- trigonal potassium tin hydride (K2SnH6) (P-3m1): DFT (PBEsol) bulk modulus 20 GPa
- tetragonal sodium indium iodide (NaInI4) (I-4): LMBJ (remark: doubtful) hole effective mass m_h* harmonically averaged over directions 2.012 m_e
- orthorhombic tin tungsten oxide (SnWO5) (Amm2), lattice fixed to that of IrWO5: TPSS electronic DOS in a window of about ±0.2 eV centered on the Fermi energy 0.115 states/eV per atom
- tetragonal Au2CuAl intermetallic (P4/mmm), lattice fixed to that of Pt2CuAl: LAK electronic DOS in a window of about ±0.2 eV centered on the Fermi energy 0.261 states/eV per atom, average Fermi velocity 11.78 10⁵ m/s
- orthorhombic SrZrO3 (Pnma), ε_biax = -1% in the (001) plane: GW (G₀W₀@r2SCAN) calculated lowest direct bandgap 5.561 eV
- monoclinic SbN2S2 (C2/m): HSE12s calculated electronic band gap 0.0 eV
- rhombohedral TiW4 intermetallic (R-3m), lattice fixed to that of TiTa4: DFT (PBEsol) calculated electronic band gap 0.0 eV
- orthorhombic K2MgH3F (Immm), at 6 gigapascals: LMBJ calculated lowest direct bandgap 7.525 eV
- tetragonal LaCu2BiO2Se2 (P4mm): DFT (PBEsol) (remark: doubtful: the gap is so narrow that the bands may be inverted) hole effective mass m_h* harmonically averaged over directions 0.977 m_e
- tetragonal Cs2MgGeTe4 (I-42m): DFT (PBEsol) hole effective mass m_h* harmonically averaged over directions 0.475 m_e, shear modulus (VRH average) 8.17 GPa, Young's modulus (Voigt–Reuss–Hill average) 21.16 GPa, elastic stiffness c11 29.52 GPa, elastic stiffness c12 10.12 GPa
- tetragonal Ca2AgZn intermetallic (P4/mmm): r2SCAN meta-GGA V/N 25 Å3/atom
- orthorhombic TiNbRu3Ga intermetallic (Amm2), uniaxial [001] strain of +1.5%: DFT (PBEsol) (remark: without LO-TO splitting) maximum zone-center phonon frequency (no LO-TO splitting) 275 1/cm
- TlNbO4 (P2/c): DFT (PBEsol) θ_D from elastic constants 349.6 K
- orthorhombic Fe2CoPd intermetallic (Cmmm): DFT (PBEsol) electronic DOS in a window of about ±0.2 eV centered on the Fermi energy 0.809 states/eV per atom, average Fermi velocity 3.164 10⁵ m/s, near-E_F spin polarization -62.92 %, shear modulus (VRH average) 81.99 GPa, Young's modulus (Voigt–Reuss–Hill average) 217.0 GPa, largest single-site spin moment (m_max) 2.726 μB
- TaNi2Si3 (P-4m2): DFT-LDA electronic DOS in a window of about ±0.2 eV centered on the Fermi energy 0.485 states/eV per atom
- FeOCl-type ZrNBr: r2SCAN+D3(BJ) V/N 21 Å3/atom; vs observed: volume 21.37 Å³/atom (diffraction)